{"formula": "Li7TaO6", "sg": "R3, no. 146", "case": "+0.5% (0001) biaxial strain", "xc": "r²SCAN", "remark": "doubtful", "me* [mₑ]": 2.71}
{"formula": "MoSSe", "case": "sheet", "xc": "GGA-PBE", "in-plane ⟨Y2D⟩ [N/m]": 101.4}
{"formula": "CuAu-type NiPt", "xc": "GGA-PBEsol", "volume [Å3/atom]": 12.8}
{"formula": "La2Mn5C4", "sg": "Fmmm, no. 69", "xc": "GGA-PBE", "cell length a [angstrom]": 4.981, "length of lattice vector b [angstrom]": 10.10, "c-axis length [angstrom]": 10.42}
{"formula": "Li2O", "sg": "Pn-3m, no. 224", "xc": "DFT-LDA", "hole eff. mass (directional harmonic avg.) [mₑ]": 2.148}
{"formula": "B2 NiMn", "sg": "Pm-3m", "xc": "GGA-PBE", "mean density of states in a window of roughly ±0.2 eV centred on EF [states/eV per atom]": 0.758, "average band velocity magnitude at EF [10⁵ m/s]": 3.590, "spin polarization around the Fermi energy [%]": -57.98, "largest local magnetic moment (spin contribution) [Bohr magnetons]": 3.547}
{"formula": "PbSi4CGe4", "sg": "Imm2, no. 44", "xc": "r²SCAN+rVV10", "mean density of states in a window of roughly ±0.2 eV centred on EF [states/eV per atom]": 0.131}
{"formula": "ZnPb3O4", "sg": "P4mm, no. 99", "case": "+0.5% strain applied along the [100] axis", "xc": "r²SCAN+rVV10", "me* [mₑ]": 0.46}
{"formula": "α-SnO", "sg": "P4/nmm", "xc": "r²SCAN+rVV10", "volume [Å3/atom]": 17.1, "measured": "volume = 17.48 Å³/atom (diffraction)"}
{"formula": "ordered Sr0.5Ca0.5CuSe2", "sg": "P4/mmm, no. 123", "xc": "SevenNet-l3i5 (machine-learned potential)", "volume [Å3/atom]": 23.2}
{"formula": "ordered Mg0.75Zn0.25O", "sg": "Pm-3m, no. 221", "case": "+2.4% shear deformation between [001] and [110]", "xc": "r²SCAN", "strain energy Es [meV/atom]": 2.356, "shear stress component [GPa]": 3.352}
{"formula": "ordered W0.5Mo0.5PBr", "sg": "P-6m2, no. 187", "xc": "r²SCAN+rVV10", "mean density of states in a window of roughly ±0.2 eV centred on EF [states/eV per atom]": 1.010}
{"formula": "ordered Rb0.5Li0.5NbS3", "sg": "R32, no. 155", "xc": "MACE-MPA-0 (machine-learned potential)", "volume [Å3/atom]": 22.0}
{"formula": "Nb6AlSb", "sg": "Pm-3", "xc": "GGA-PBEsol", "mean density of states in a window of roughly ±0.2 eV centred on EF [states/eV per atom]": 1.331}
{"formula": "Na2CO3", "sg": "C2/m, no. 12", "case": "-1.5% (001) biaxial strain", "xc": "r²SCAN", "strain energy Es [meV/atom]": 2.075, "avg. in-plane stress (+ = tension) [GPa]": -2.025}
{"formula": "SnGe13", "sg": "Cm, no. 8", "xc": "RPBE+SOC", "remark": "doubtful: it includes the strain energy of another functional's geometry", "E_f [eV/atom]": 0.02}